chalcopyrite-type LiPN2 by TASK => calculated difference between the minimum direct gap and the fundamental gap with the TASK functional 0.90 eV
chalcopyrite silver gallium diselenide by an optimally tuned hybrid with spin-orbit coupling => calculated E_gap 1.72 eV; vs measured: band gap 1.8 eV (powder, optical band gap)